Computed values

| Crystal | Symmetry | Case | Method | Remark | Result | lab value |
|---|---|---|---|---|---|---|
| Hf3NbTi4Si8 | Pmm2 | - | r2SCAN meta-GGA | - | electronic density of states near the Fermi level (within about 0.4 eV) 0.511 states/eV per atom | - |
| (10-10) zinc germanium dinitride surface | No. 166 | 3.5 Å film | PET-OMAD-S (machine-learned potential) | - | specific surface energy 1.66 J/m² | - |
| TaNbCN | Cm | - | DFT-LDA | - | electronic density of states near the Fermi level (within about 0.2 eV) 0.521 states/eV per atom; average Fermi velocity 3.372 10⁵ m/s | - |
| tetragonal NaNbO3 | P4/mbm | - | PET-OMAD-S (machine-learned potential) | - | average volume per atom 11.9 Å³/atom | NaNbO3 (Pbcm): volume 11.88 Å³/atom (diffraction) |
| CoFeB | No. 69 | - | DFT (PBE) | - | electronic density of states near the Fermi level (within about 0.2 eV) 0.769 states/eV per atom; spin polarization around the Fermi energy -24.25 %; highest spin moment of any atom 1.930 μB | - |
| TiSnS4 | Imma | (110) surface, 7.6 Å film | HSE06 hybrid DFT | doubtful: the cells may differ in a second way, such as a distortion that only some of them made, so their differences needn't come from the stated change | calculated min. direct gap 1.381 eV | - |
| In$_3$SbBi$_2$ | No. 156 | - | PW91 | - | electronic density of states near the Fermi level (within about 0.4 eV) 0.085 states/eV per atom | - |
| (11-20) zinc silicon diphosphide surface | No. 156 | 5.6 Å film | DFT (PBEsol) | - | specific surface energy 0.70 J/m² | - |
| NbMoSe$_4$ | No. 187 | - | PBE+D3(BJ) | - | electronic density of states near the Fermi level (within about 0.4 eV) 0.394 states/eV per atom | - |
| anti-CdI2-type dititanium monoxide | - | - | DFT (PBE) | - | electronic density of states near the Fermi level (within about 0.2 eV) 0.363 states/eV per atom; average Fermi velocity 3.817 10⁵ m/s | - |
| ordered In$_{0.5}$Al$_{0.5}$N | No. 122 | - | PBE0@PBE | - | calculated bandgap 2.97 eV | In0.5Al0.5N (alloy, wurtzite, P63mc): optical gap 2.56 eV (film, sputtered on sapphire, degenerate n-type 10^20-10^21 cm-3, Burstein-Moss shifted) |
| CuAu-type In$_{0.5}$Ga$_{0.5}$P | - | - | DFT (PBEsol) | doubtful | compression modulus 81 GPa | - |